Calculated properties

| Crystal | Symmetry | System | Functional | Remark | Result | measured |
|---|---|---|---|---|---|---|
| tetragonal Bi1 K2 O6 Ta1 | P4/mmm | - | DFT-r2SCAN | - | D$_{calc}$ 6.868 g/cm³; mean nearest-neighbour distance 2.182 Å; unit-cell parameter a 4.085 Å; unit-cell edge length c 8.176 Å; average of the 6 shortest interatomic distances from the Bi site 2.070 Å | - |
| hexagonal Mo2 S1 Se3 | P$\bar{6}$m2 | biaxial ε$_∥$ = -0.75%, (0001) plane | GFN1-xTB (tight binding) | doubtful: it relaxed to a cell whose proportions differ from the given one's by over 8% | computed VBM–CBM gap 0.44 eV | - |
| cubic Al1 Cd1 | Fd$\bar{3}$m | - | DFT-PBEsol | - | volume per atom 19.7 A^3/atom | - |
| fcc Ni | - | - | rSCAN | - | magnetic moment 0.72 μB per atom | saturation moment per atom 0.616 μB |
| SnO2 | P42/nmc | - | DFT-r2SCAN | doubtful: the cell is unstable against strain in DFT | C$_{11}$ 286.2 GPa; C$_{12}$ 271.1 GPa; C$_{13}$ 71.73 GPa; C$_{33}$ 199.1 GPa; C$_{44}$ -27.98 GPa | - |
| Hf3TiNb2N6 | P-3m1 | -0.75% biaxial strain in the (0001) plane | PET-OMat-S (machine-learned potential) | - | volume per atom 11.1 A^3/atom | - |
| monoclinic Al1 As3 Ga1 In1 | Cm | - | SevenNet-l3i5 (machine-learned potential) | - | G$_{VRH}$ 27.53 GPa; isotropic Young's modulus in the Voigt–Reuss–Hill (VRH) scheme 71.11 GPa | - |
| Nb3 S4 Se4 W1 | - | ultrathin sheet, uniaxial strain ε$_{yy}$ = +3%, y in-plane and ⊥ shortest lattice vector | GFN1-xTB (tight binding) | - | DOS near E$_F$ (about ±0.2 eV) 0.879 states/eV per atom; total energy per atom referenced to zero strain 4.763 meV per atom; in-plane uniaxial stress (+ tensile, − compressive) 1.501 N/m | - |
| tetragonal Au1 In3 | P4$_2$/mnm | - | DFT-PBEsol | - | volume per atom 26.0 A^3/atom | - |
| orthorhombic O4 Ta1 Ti1 | Cmmm | - | DFT-PBEsol | - | D$_{calc}$ 7.297 g/cm³; mean nearest-neighbour distance 1.997 Å; unit-cell parameter a 6.618 Å; lattice constant b 6.747 Å; unit-cell edge length c 2.984 Å; average of the 6 shortest interatomic distances from the Ta site 2.012 Å | - |
| orthorhombic Ir1 O4 Rh1 | Cmmm | pressure: 8 GPa | DFT-PBEsol | - | min. optical phonon freq. at Γ (imag. as negative) 138.4 cm^-1 | - |
| monoclinic O8 Si1 Zr3 | P2/m | lattice fixed to that of Sn$_3$SiO$_8$ | DFT-PBEsol | - | directionally averaged hole effective mass (harmonic mean) 2.035 m₀ | - |
| Br1 Cl1 In2 | - | ultrathin sheet, isotropic in-plane strain of +3% | DFT-r2SCAN | doubtful | VBM depth below vacuum 5.38 eV | - |
| orthorhombic Ag2 Au1 Pd2 | Aea2 | - | DFT-PBEsol | - | DOS near E$_F$ (about ±0.2 eV) 0.434 states/eV per atom | - |
| tetragonal Cs1 I3 Pb1 | I4/mcm | +1.2% [100] uniaxial strain | SevenNet-l3i5 (machine-learned potential) | - | volume per atom 51.0 A^3/atom | unstrained Cs1 I3 Pb1 (Pnma): volume 44.39 Å³/atom (293 K, diffraction) |
| zinc blende CdS | F$\bar{4}$3m | pressure: 4 GPa | DFT-PBEsol | - | volume per atom 23.4 A^3/atom | CdS (F-43m) at ambient pressure: volume 24.81 Å³/atom (diffraction) |
| InScAsCl | R3m | - | rev-vdW-DF2 | - | directionally averaged hole effective mass (harmonic mean) 1.201 m₀ | - |
| trigonal As2 Ga1 In5 N4 | P31m | - | DFT-PBEsol | - | unit-cell parameter a 6.485 Å; unit-cell edge length c 6.014 Å; D$_{calc}$ 6.442 g/cm³; mean nearest-neighbour distance 2.185 Å | - |
| cubic Al1 Co2 Cr1 | Fm$\bar{3}$m | biaxial ε$_∥$ = +1.6%, (001) plane | DFT-PBEsol | - | magnetic moment 0.75 μB per atom | unstrained Al1 Co2 Cr1 (Fm-3m): saturation moment per atom 0.388 μB (at 4.2 or 5 K) |
| orthorhombic H1 In1 O1 | Fddd | - | r2SCAN+rVV10 | - | volume per atom 11.8 A^3/atom | - |
| bcc Pt | - | - | MEAM (force field) | - | E − E$_{fcc}$ 275.8 meV per atom | - |
| monoclinic Al1 Ga3 In2 N6 | Cm | +1.5% axial strain along [100] at fixed cross-section | WC | - | directionally averaged hole effective mass (harmonic mean) 0.314 m₀ | - |
| monoclinic B1 Ga1 In2 N4 | Cm | pressure: 2 GPa | DFT-PBE | - | unit-cell parameter a 11.90 Å; lattice constant b 3.288 Å; unit-cell edge length c 5.545 Å; D$_{calc}$ 6.243 g/cm³; mean nearest-neighbour distance 1.804 Å; minimum first-shell distance around N 1.503 Å | - |
| Hf1 Se2 Te2 Zr1 | - | ultrathin sheet | DFT (LDA) | doubtful | DOS near E$_F$ (about ±0.2 eV) 0.216 states/eV per atom | - |
| hexagonal Ni1 O1 | P6$_3$/mmc | - | SevenNet-l3i5 (machine-learned potential) | - | volume per atom 11.9 A^3/atom | Ni1 O1 (Fm-3m): volume 9.11 Å³/atom (diffraction) |
| rhombohedral C5 Mo1 Ti2 Zr2 | R3m | biaxial ε$_∥$ = +1.5%, (0001) plane | DFT-PBEsol | - | unit-cell parameter a 3.193 Å; unit-cell edge length c 38.21 Å; D$_{calc}$ 6.412 g/cm³; mean nearest-neighbour distance 2.220 Å; minimum first-shell distance around Ti 2.199 Å; longest Ti–X distance (X = first-shell neighbor) 2.214 Å | - |
| tetragonal Fe3 Mn1 | P4/mmm | (110) in-plane biaxial strain of +2%, no out-of-plane cell relaxation | MEAM (force field) | - | total energy per atom referenced to zero strain 10.16 meV per atom; mean in-plane stress (negative in compression) 6.536 GPa | - |
| orthorhombic B4 Cd1 Fe4 Pb1 | Cmmm | - | DFT-PBEsol | - | DOS near E$_F$ (about ±0.2 eV) 0.598 states/eV per atom; spin polarization near the Fermi level -3.73 %; maximum local spin moment 1.106 μ_B | - |
| trigonal Ga4 S1 Se3 | P3m1 | - | MACE-MPA-0+D3(BJ) (machine-learned potential) | - | formation energy per atom -0.63 eV/atom | - |
| rhombohedral Ag2 Nb1 O6 Ta1 | R$\bar{3}$ | - | DFT-PBE | - | directionally averaged hole effective mass (harmonic mean) 1.862 m₀ | - |
| orthorhombic N2 Nb1 Ta1 | Pmm2 | Pmm2 site ordering, fraction of unlike pairs = 17% | DFT (LDA) | - | DOS near E$_F$ (about ±0.4 eV) 0.096 states/eV per atom | - |
| monoclinic C5 Nb3 W3 | Cm | biaxial ε$_∥$ = -1.6%, (001) plane | DFT-r2SCAN | - | unit-cell parameter a 5.316 Å; lattice constant b 9.273 Å; unit-cell edge length c 5.431 Å; D$_{calc}$ 11.72 g/cm³; mean nearest-neighbour distance 2.116 Å; minimum first-shell distance around Nb 2.109 Å | - |